Simulation summary

SrHgO₂ (R-3m, no. 166) | r²SCAN | r2SCAN electronic dielectric constant 3.55
Cs₃WO₄F (I4/mcm, no. 140) | r²SCAN | r2SCAN electronic dielectric constant 2.64
lanarkite (dilead oxide sulfate) | r²SCAN | r2SCAN electronic dielectric constant 3.81
Na2MoO4 (Fd-3m) | r²SCAN | r2SCAN electronic dielectric constant 2.81
Au₃NbTe₄ (P-43m, no. 215) | r²SCAN | r2SCAN electronic dielectric constant 10.21
BOCl (Pca2₁, no. 29) | r²SCAN | r2SCAN electronic dielectric constant 2.96
NaSiBO₄ (I-4, no. 82) | r²SCAN | r2SCAN electronic dielectric constant 2.46
CuAsO4 (C2/c) | r²SCAN | r2SCAN electronic dielectric constant 5.02
aluminum oxide iodide (Pca2₁, no. 29) | r²SCAN | r2SCAN electronic dielectric constant 3.50
CsTaO3 (Pbcm) | r²SCAN | r2SCAN electronic dielectric constant 2.94
Cu₃MgScSe₄ (P-43m, no. 215) | r²SCAN | r2SCAN electronic dielectric constant 6.70
NASICON-type LTP | r²SCAN | r2SCAN electronic dielectric constant 3.58
ZnBe₂S₃ (Imm2, no. 44) | r²SCAN | r2SCAN electronic dielectric constant 5.14
MgCd₂I₆ (P-31m, no. 162) | r²SCAN | r2SCAN electronic dielectric constant 4.56
2H-molybdenum(IV) sulfide | r²SCAN | r2SCAN electronic dielectric constant 11.58; vs experiment: electronic permittivity 6.25 (2H, along c, infrared reflectivity)
InGa(BO₃)₂ (R-3, no. 148) | r²SCAN | r2SCAN electronic dielectric constant 3.44
double perovskite Ba2MgWO6 (Fm-3m) | r²SCAN | r2SCAN electronic dielectric constant 4.22
cadmium metagermanate ilmenite (R-3, no. 148) | r²SCAN | r2SCAN electronic dielectric constant 4.19
KBr2F (P-6m2) | r²SCAN | r2SCAN electronic dielectric constant 3.02
Ca₂(PO₄)I (Pbcm, no. 57) | r²SCAN | r2SCAN electronic dielectric constant 3.48
NaTl2ScF6 (Fm-3m) | r²SCAN | r2SCAN electronic dielectric constant 2.92
Ca3H2CO4 (C2) | r²SCAN | r2SCAN electronic dielectric constant 3.33
alpha-LiGaO2 (R-3m) | r²SCAN | r2SCAN electronic dielectric constant 3.46; vs experiment: LiGaO2 (Pna21): electronic permittivity 3.05 (along a)
Rb₂B₂As₂O₇ (R-3m, no. 166) | r²SCAN | r2SCAN electronic dielectric constant 3.14
Ba2In2O5 (Ima2) | r²SCAN | r2SCAN electronic dielectric constant 4.17
β-hafnium nitride bromide | r²SCAN | r2SCAN electronic dielectric constant 5.21
Sr₂BiGaO₆ (P2₁/c, no. 14) | r²SCAN | r2SCAN electronic dielectric constant 5.12
Mg₇(HPO₄)₄(PO₄)₂ (P-1, no. 2) | r²SCAN | r2SCAN electronic dielectric constant 2.56
LiAgO₂ (Cmme, no. 67) | r²SCAN | r2SCAN electronic dielectric constant 6.74
InGeTaO6 (P312) | r²SCAN | r2SCAN electronic dielectric constant 4.42
Na5Sr2Sb3 (I4/mmm) | r²SCAN | r2SCAN electronic dielectric constant 7.93
Y₂ScO₃Br₃ (C2/m, no. 12) | r²SCAN | r2SCAN electronic dielectric constant 3.89